Within DFT (LDA), Sn2SiGe3 (P3m1, #156) (+2% (0001) biaxial strain) is found to have a volume per atom of 26 Å3/atom.
TiO2 (P3_121, #152) (+3.6% (0001) biaxial strain) was studied in GFN1-xTB (tight binding), where its volume per atom equals 17 Å3/atom. In experiments on unstrained TiO2 (P42/mnm), the volume is 10.38 Å³/atom (diffraction).
orthorhombic BaH2 was studied in DFT-PBEsol, where its volume per atom equals 17 Å3/atom. In the lab, BaH2 (Pnma) shows a volume of 18.54 Å³/atom (diffraction).
NbZrWN3 (I4mm, #107) was studied in DFT-PBE, where its volume per atom equals 11 Å3/atom.
Fe2Ni (P-3m1, #164) was studied in EAM (force field), where its volume per atom equals 11 Å3/atom.
Ba2TiSnO6 (P4/mmm) (-1.2% uniaxial strain along [001]) was studied in DFT-PBE, where its volume per atom equals 14 Å3/atom.
Al (Im-3m) was studied in DFT (LDA), where its volume per atom equals 16 Å3/atom. Measurements on Al (Fm-3m) find a volume of 16.41 Å³/atom (diffraction).
In6SbAs2P3 (P31m, #157) (+2% (0001) biaxial strain) was studied in DFT-PBE, where its volume per atom equals 30 Å3/atom.
Within PET-OMat-S (machine-learned potential), ordered CuCl0.5Br0.5 (Amm2, #38) is found to have a volume per atom of 18 Å3/atom.
HfTiSi4 (Amm2) was studied in PET-OMAD-S (machine-learned potential), where its volume per atom equals 15 Å3/atom.
Within DFT-PBE, GeNi2O4 (I-42m, #121) is found to have a volume per atom of 13 Å3/atom.
1T-PtS2 (P-3m1, #164) was studied in GFN1-xTB (tight binding) (remark: doubtful: it relaxed to a cell whose proportions differ from the given one's by over 8%), where its volume per atom equals 16 Å3/atom. As measured, it has a volume of 18.26 Å³/atom (diffraction).
Within PET-OMAD-S+D3(BJ) (machine-learned potential), AlBN2 (P-3m1, #164) (pressurized to 3 GPa) is found to have a volume per atom of 11 Å3/atom.
Within DFT-PBEsol, γ-Nb4N3 (I4/mmm, #139) is found to have a volume per atom of 12 Å3/atom.
Within PET-OMAD-S (machine-learned potential), Ag5AsBr2 (R-3m, #166) (pressurized to 1.5 GPa) is found to have a volume per atom of 21 Å3/atom.
Within DFT-PBEsol, FeCoNi (P3m1, #156) (-2% uniaxial deformation along [0001]) is found to have a volume per atom of 11 Å3/atom.